With SevenNet-l3i5 (machine-learned potential), we obtain for Al2GaScN4 [#1] a volume per atom of 11.8 A^3/atom. With r²SCAN, we obtain for Si3As4 [#215] (-3% [111] uniaxial strain) (remark: without LO-TO splitting) a top zone-centre optical mode of 439 cm⁻¹. With PBEsol+D3, we obtain for CuAsN2 [#122] a bulk elastic modulus of 162 GPa. Calculations on AlInPAs [#25] with GW (G₀W₀@LDA) yield a calculated Eg^dir of 1.498 eV. With CHGNet 0.3.0 (machine-learned potential), we obtain for Cd3MgSe4 [#12] (+2% [100] uniaxial strain) a volume per atom of 23.6 A^3/atom. Calculations on SrPbPBr [#160] (same cell size and shape as BaSrPBr) with GGA-PBEsol yield a bulk elastic modulus of 14 GPa. With r²SCANh, we obtain for ilmenite NiTiO3 [R-3] a largest atomic spin magnetic moment of 1.699 μB. As measured, NiTiO3 (R-3) has an ordered moment of 2.25 μB (powder, for Ni, neutron diffraction). Calculations on CdTl2MgF6 [#123] with GGA-PBEsol yield a lowest zone-center optical phonon frequency (negative if imaginary) of -55.97 cm⁻¹.